Computed values

Formula, Symmetry, Case, Theory, Result, experiment
SrSnTi2O6, R3, on the lattice of SrSnHf2O6, v2-sregTM, "calculated direct gap Eg,dir 1.680 eV", -
NaVBr6, "F-43m, cubic", -, evGW@r²SCAN, "calculated direct gap Eg,dir 2.722 eV; median energy of optical excitations 5.026 eV", -
Sr2SnH8, "C2/m, monoclinic", -2% biaxial strain in the (001) plane, HSE, "calculated direct gap Eg,dir 3.653 eV; E_strain 2.638 meV per atom; average in-plane normal stress (+ tensile, − compressive) -1.333 GPa", -
Ca2NbN3, "C2/c, monoclinic", -2% biaxial strain in the (010) plane, HSE, "calculated direct gap Eg,dir 3.423 eV", -
rock-salt ZnO, "Fm-3m, cubic", -0.75% uniaxial strain along [001], PBEsol+D3, "calculated direct gap Eg,dir 2.205 eV", "unstrained ZnO (P63mc): band gap = 3.24 eV (powder, diffuse reflectance)"
Pb3Sn2SSe4, "R3m, rhombohedral", -, mTASK, "calculated direct gap Eg,dir 0.875 eV", -
PbSiN2, "I-42d, tetragonal", -, HSE12, "calculated direct gap Eg,dir 1.795 eV", -
LiTaS3, "Pnma, orthorhombic", +1% biaxial strain in the (010) plane, HSE, "calculated direct gap Eg,dir 1.565 eV", -
AgBC4N4, "P-43m, cubic", at 3 GPa, GLLB-SC, "calculated direct gap Eg,dir 7.219 eV", -
C2F4, "P2_1/c, monoclinic", -, DD-PBE0, "calculated direct gap Eg,dir 9.749 eV", -
La2O3, "Pnma, orthorhombic", -0.5% biaxial strain in the (100) plane, PBE0, "calculated direct gap Eg,dir 4.799 eV", "La2O3 (C-form, Ia-3): optical gap = 5.6 eV (film, onset of strong absorption, UV absorption edge)"
HfS3, "P2_1/m, monoclinic", -, HSE06+D3, "calculated direct gap Eg,dir 1.984 eV; direction-averaged hole mass mh (harmonic mean) 0.759 m_e", "HfS3 (monoclinic ZrSe3-type, P21/m): smallest direct gap = 2.3 eV (nanostructure, UV-vis-NIR absorption)"
ordered In0.8Al0.2N, "Cm, monoclinic", -1% biaxial strain in the (001) plane, r²SCAN, "calculated direct gap Eg,dir 0.467 eV", -
Ba4TaNbO9, P3c1, -, r²SCAN, "calculated direct gap Eg,dir 4.048 eV", -
ordered Hf0.5Zr0.5Se1.75Te0.25, "Cm, monoclinic", +1% uniaxial strain along [001], HSE12s, "calculated direct gap Eg,dir 0.370 eV", -
sanmartinite (ZnWO4), -, -, HSEsol, "calculated direct gap Eg,dir 4.292 eV", -
As2InSe4Cl, "C2/m, monoclinic", -, r²SCAN0, "calculated direct gap Eg,dir 2.410 eV", -
C6H4INO, "P2_1, monoclinic", -, HSE06+D3, "calculated direct gap Eg,dir 2.503 eV", -
Ba2Sr4N3H3, "C2/m, monoclinic", +1% biaxial strain in the (010) plane, HSE, "calculated direct gap Eg,dir 2.605 eV; E_strain 0.996 meV per atom; average in-plane normal stress (+ tensile, − compressive) 0.761 GPa", -
LiTaSe3, R3c, -, HSE, "calculated direct gap Eg,dir 1.531 eV; direction-averaged hole mass mh (harmonic mean) 0.559 m_e", -
Rb3CoH6, Fm-3m, -1.2% biaxial strain in the (111) plane, HSE, "calculated direct gap Eg,dir 4.499 eV; median energy of optical excitations 8.393 eV; E_strain 0.674 meV per atom; average in-plane normal stress (+ tensile, − compressive) -0.528 GPa", -
Ge7S2SeTe4, "R3m, rhombohedral", -0.8% biaxial strain in the (0001) plane, r²SCAN, "calculated direct gap Eg,dir 0.672 eV", -
InB2N3, P63/m, at 3 GPa, r²SCAN+rVV10, "calculated direct gap Eg,dir 2.154 eV", -
CsCuSe, "Cmcm, orthorhombic", -, GGA-PBEsol, "calculated direct gap Eg,dir 1.499 eV", -
Sr2IrH5, I4mm, -, HSE, "calculated direct gap Eg,dir 1.240 eV", -
Na2ZnBr4, "Cmmm, orthorhombic", +1% biaxial strain in the (001) plane, HSE, "calculated direct gap Eg,dir 4.480 eV; E_strain 0.238 meV per atom; average in-plane normal stress (+ tensile, − compressive) 0.295 GPa", -
AgHg2GaTe4, "I-42m, tetragonal", "-2.25% biaxial strain in the (001) plane, other dimensions held", HSE, "calculated direct gap Eg,dir 0.686 eV; E_strain 10.36 meV per atom; average in-plane normal stress (+ tensile, − compressive) -2.300 GPa", -
YGaB2O6, "R-3, rhombohedral", -, GGA-PBEsol, "calculated direct gap Eg,dir 5.247 eV", -
C5H5BrNO4Re, "P-1, triclinic", at 2 GPa, vdW-DF3-opt1, "calculated direct gap Eg,dir 2.936 eV", -
KTaO3, Pm-3m, -, rev-vdW-DF2, "calculated direct gap Eg,dir 2.885 eV", "smallest direct gap = 4.15 eV (295 K, spectroscopic ellipsometry)"
C18H16N2S4, "P-1, triclinic", -, LDA, "calculated direct gap Eg,dir 0.473 eV", -
RbYO2, R-3m, -, GLLB-SC, "calculated direct gap Eg,dir 7.441 eV", -